tetragonal PtNi4Co3 [P4/mmm] was studied in LDA, where its density equals 11.73 g/cm³, its energy above competing phases equals 37 meV/atom and its states at Fermi level equals 1.31 per eV per atom.
Within the RPA on the spins' coupling (on r2SCAN+U's orbitals), orthorhombic FeCl2F [Immm] is found to have a lead of parallel spins by the RPA of -80 meV per magnetic atom.
Within r2SCAN, the (2-1-11) surface of MnCr2VTe6 [P-31c] is found to have a surface energy of 0.53 J/m2.
monoclinic Si3B4 [C2/m] was studied in r2SCAN, where its density equals 2.40 g/cm³, its energy above competing phases equals 53 meV/atom and its cohesive energy equals 5.52 eV/atom.
trigonal Co3KO4 [P3121] was studied in r2SCAN+U, where its volume equals 13.1 Å³/atom.
InGaO [P21/c] was studied in r2SCAN, where its volume equals 19.2 Å³/atom.
trigonal Zr4Sc2O8Se2S [P-3m1] was studied in r2SCAN+rVV10, where its volume equals 14.1 Å³/atom.
Within HSE06, tetragonal cobaltous fluoride [P42/mnm] is found to have a largest atomic moment of 2.65 μB, a magnetisation of 0.00 T and a lead of parallel spins over the best other order of -12 meV per magnetic atom. When it is measured, the ordered moment is 2.57 μB (rutile, powder, for Co, neutron diffraction).
rhombohedral GeIrO3 [R-3] was studied in r2SCAN, where its density equals 7.06 g/cm³, its energy above competing phases equals 495 meV/atom, its cohesive energy equals 4.79 eV/atom and its states at Fermi level equals 0.29 per eV per atom.
Within PBEsol, hexagonal Nb4TiTe2Se6 [P63/mmc] is found to have an energy of formation of -0.92 eV/atom.
Within r2SCAN, triclinic GeSe2S [P-1] is found to have an energy of formation of -0.20 eV/atom.
Within r2SCAN, the (011) surface plane of orthorhombic Ta2TiON4 [Pmma] is found to have a surface energy of 1.14 J/m2.